With AFQMC on the volume (with the RPA's size correction), we obtain for MgSnO3 (space group R3c) a V_AFQMC of 11.07 Å^3/atom, a ΔV/V (AFQMC − DFT) of -0.4 % and a bulk modulus from auxiliary-field quantum Monte Carlo of 179.3 GPa. Calculations on CuBSeS (space group I212121) with AFQMC on the volume (with the RPA's size correction) yield a V_AFQMC of 15.36 Å^3/atom, a ΔV/V (AFQMC − DFT) of -0.3 % and a bulk modulus from auxiliary-field quantum Monte Carlo of 102.6 GPa. Calculations on RbNbF6 (rubidium hexafluoroniobate(V)) (space group R-3, No. 148) with AFQMC on the volume (with the RPA's size correction) yield a V_AFQMC of 16.06 Å^3/atom and a ΔV/V (AFQMC − DFT) of -0.9 %. With AFQMC on the volume (with the RPA's size correction), we obtain for Zn2SiSe4 (space group I-42m, No. 121) a V_AFQMC of 23.64 Å^3/atom, a ΔV/V (AFQMC − DFT) of -1.5 % and a bulk modulus from auxiliary-field quantum Monte Carlo of 47 GPa. Calculations on Mg3SbN (space group Pm-3m, No. 221) with AFQMC on the volume (with the RPA's size correction) yield a V_AFQMC of 16.38 Å^3/atom, a ΔV/V (AFQMC − DFT) of 0.6 % and a bulk modulus from auxiliary-field quantum Monte Carlo of 88 GPa. Calculations on γ-tricalcium orthophosphate with AFQMC on the volume (with the RPA's size correction) yield a V_AFQMC of 11.39 Å^3/atom, a ΔV/V (AFQMC − DFT) of 0.0 % and a bulk modulus from auxiliary-field quantum Monte Carlo of 114 GPa. In experiments on it, the volume is 11.42 Å³/atom (diffraction) and the bulk modulus is 100.2 GPa (powder, 300 K, synchrotron XRD in diamond-anvil cell to 40 GPa). With AFQMC on the volume (with the RPA's size correction and r2SCAN+rVV10's curve), we obtain for zincblende beryllium monosulfide a V_AFQMC of 14.34 Å^3/atom and a bulk modulus from auxiliary-field quantum Monte Carlo of 102 GPa. In experiments on it, the bulk modulus is 105 GPa. Calculations on barite-type perchlorate of potash with AFQMC on the volume (with the RPA's size correction and r2SCAN's curve) yield a V_AFQMC of 14.51 Å^3/atom. When KClO4 (Pnma) is measured, the volume is 14.80 Å³/atom (120 K, diffraction). Calculations on SrPo (space group Fm-3m) with AFQMC on the volume (with the RPA's size correction) yield a V_AFQMC of 39.28 Å^3/atom and a ΔV/V (AFQMC − DFT) of -2.6 %. As measured, SrPo (Fm-3m) has a volume of 39.23 Å³/atom (diffraction). Calculations on ZnBeSi2N4 (space group Pc) with AFQMC on the volume (with the RPA's size correction) yield a V_AFQMC of 9.35 Å^3/atom, a ΔV/V (AFQMC − DFT) of 0.5 % and a bulk modulus from auxiliary-field quantum Monte Carlo of 213 GPa. With AFQMC on the volume (with the RPA's size correction), we obtain for GaSiO3 (space group P-31m, No. 162) a V_AFQMC of 11.50 Å^3/atom, a ΔV/V (AFQMC − DFT) of 0.2 % and a bulk modulus from auxiliary-field quantum Monte Carlo of 158.6 GPa. With AFQMC on the volume (with the RPA's size correction), we obtain for MgHgO2 (space group R-3m, No. 166) a V_AFQMC of 13.42 Å^3/atom, a ΔV/V (AFQMC − DFT) of 0.7 % and a bulk modulus from auxiliary-field quantum Monte Carlo of 92 GPa.